{"formula": "orthorhombic perovskite lanthanum scandium oxide", "xc": "MS2", "computed min. direct gap [eV]": 4.45, "experimental value": "band gap = 6.0 eV (onset of optical conductivity)"}
{"formula": "Ba2GaSe4", "sg": "P21/c", "case": "on the r2SCAN+rVV10 structure", "xc": "HISS", "computed min. direct gap [eV]": 2.25, "experimental value": "band gap = 1.63 eV (UV/vis/NIR diffuse reflectance)"}
{"formula": "Mn3Ta2O8", "sg": "I41/a", "xc": "r2SCAN0", "computed min. direct gap [eV]": 5.09}
{"formula": "Cs2MgSn3Se8", "sg": "P212121, #19", "xc": "r2SCANh", "computed min. direct gap [eV]": 2.40, "experimental value": "band gap = 1.92 eV (orthorhombic)"}
{"formula": "NaBaP3O9", "sg": "P212121, #19", "case": "on the r2SCAN structure", "xc": "CAM-B3LYP", "computed min. direct gap [eV]": 10.65}
{"formula": "K3SmAs2S8", "sg": "C2/c, #15", "xc": "hybrid DFT (HSE06)", "remark": "4f levels left out", "computed min. direct gap [eV]": 3.06, "experimental value": "band gap = 2.2 eV (UV/vis/NIR spectroscopy)"}
{"formula": "LB4", "sg": "I41cd, #110", "xc": "vdW-DF2", "computed min. direct gap [eV]": 5.60, "experimental value": "optical gap = 7.3 eV (absorption edge)"}
{"formula": "Na2ZnSn2S6", "sg": "Fdd2, #43", "case": "on the r2SCAN+rVV10 structure", "xc": "CAM-B3LYP", "computed min. direct gap [eV]": 5.52, "experimental value": "band gap = 2.71 eV (orthorhombic)"}